crystal; space group; case; functional; result; experimental value
ordered Zr0.5Ti0.5S3; Pm, no. 6; +3.6% shear strain between [010] and [001]; DD-RSH-CAM; computed E_g^dir 1.671 eV; -
LaIBr2; Cmc21; +2% uniaxial strain along [100]; HSE06+D3(BJ); "computed E_g^dir 3.615 eV; strain energy 1.998 meV/atom; uniaxial tensile stress (negative in compression) 0.972 GPa"; -
Na4AgCl5; R-3m; -; PBEsol0; computed E_g^dir 5.179 eV; -
AsGaS4; I-4, no. 82; at 1.5 GPa; vdW-DF3-opt2; computed E_g^dir 1.615 eV; -
O4Zn2Zr; Imma, no. 74; -; HISS; computed E_g^dir 5.257 eV; -
BiO5V; C2/c, no. 15; on the lattice of VSbO5; rSCAN; computed E_g^dir 1.564 eV; -
MgGaScSe2Te2; C2; on the lattice of MgGaAlSe2Te2; HSE06 hybrid DFT; computed E_g^dir 2.327 eV; -
ZnSnSb2; I-42d; +1.2% biaxial strain in the (001) plane; mBJ; computed E_g^dir 0.298 eV; unstrained ZnSnSb2 (I-42d): band gap = 0.4 eV